[HSE06 hybrid DFT] Be3HgTe4 (space group P-43m): computed smallest direct gap = 1.707 eV
[HISS+SOC] BaSrH3I (space group C2/m): computed smallest direct gap = 3.495 eV
[HSE12] Al2Ga4As3Sb3 (space group P3m1): computed smallest direct gap = 0.774 eV
[DFT-LDA] AuC2N3 (space group Cmcm) (remark: doubtful: it relaxed to a cell whose proportions differ from the given one's by over 8%): computed smallest direct gap = 1.478 eV
[r2SCAN meta-GGA] Li5VO5 (space group C2/m): computed smallest direct gap = 1.871 eV
[DD-r²SCANH] Ga4BAs5 (space group I-4m2): computed smallest direct gap = 1.176 eV
[HSE12s] Cu2CdSnS2Te2 (space group Fmm2), at 2 GPa: computed smallest direct gap = 0.689 eV
[HSE06 hybrid DFT] diindium trioxide (space group Pbcn), +1.5% uniaxial strain along [010], other dimensions held: computed smallest direct gap = 2.362 eV; vs experimental value: unstrained In2O3 (cubic, Ia-3): band gap = 2.8 eV
[DFT (PBEsol)] calcium difluoride (space group Fm-3m), started as fluorite: computed smallest direct gap = 7.501 eV; vs experimental value: smallest direct gap = 12.1 eV (far-UV reflectance)
[vdW-DF-cx] Al5P4Sb (space group R3m) (remark: doubtful: the gap is so narrow that the bands may be crossed or inverted): computed smallest direct gap = 0.857 eV
[HSE06 hybrid DFT] rock-salt magnesium monosulfide: computed smallest direct gap = 4.865 eV
[HSE06 hybrid DFT] lead zirconate titanate 50/50 (space group Cm): computed smallest direct gap = 3.926 eV